First-principles data

With r²SCAN+U, we obtain for NiMn2TeO6 (space group R3) a largest atomic magnetic moment of 4.17 μB, a magnetization of 0.21 T and an energy of the lowest non-ferromagnetic order relative to the ferromagnetic state of -29 meV per magnetic atom.

With r²SCAN, we obtain for La₄PbBi (space group I4mm, tetragonal) a ΔEf of -0.80 eV per atom.

With r²SCAN, we obtain for Cs2KVF6 (space group Fm-3m) (remark: the magnetic order is undecided) a magnetic moment per atom of 0.20 Bohr magnetons per atom.

Calculations on YAl(HF₂)₃F₃ (space group R3, rhombohedral) with r²SCAN yield a mean atomic volume of 12.0 Å³/atom.

With r²SCAN+rVV10, we obtain for Ca₂N (space group P-3m1, trigonal) a ΔEf of -0.93 eV per atom.

Calculations on Sr₂IrH₅ (space group P4/nmm, tetragonal) with GGA-PBE yield a crystal density of 5.49 g/cm^3, an energy above the convex hull of competing phases of -59 meV atom⁻¹ and an E_coh of 3.33 eV per atom. Experiment gives Sr2IrH5 (fluorite-type metal lattice, Fm-3m) a density of 5.46 g/cm³.

Calculations on CoPt (space group P6₃/mmc, hexagonal) with r²SCAN yield a mean atomic volume of 13.4 Å³/atom. Experimentally, CoPt (P4/mmm) has a volume of 13.34 Å³/atom (diffraction).

With r²SCAN, we obtain for SrPt (space group Fm-3m, cubic) a mean atomic volume of 28.6 Å³/atom.

Calculations on Li₂NdPt₃In₃ (space group Amm2, orthorhombic) with r²SCAN yield a crystal density of 9.65 g/cm^3 and a D(EF) of 0.361 per eV per atom.

With r²SCAN, we obtain for NdCrS₃ (space group Pnma, orthorhombic) (remark: 4f levels left out) a computed lowest direct bandgap of 0.62 eV.

Calculations on LiBa₄B₃N₆ (space group R3m, rhombohedral) with r²SCAN yield a ΔEf of -1.19 eV per atom.

With GGA-PBE, we obtain for Sc2Zr5O13 (space group Cm) a ΔEf of -3.40 eV per atom.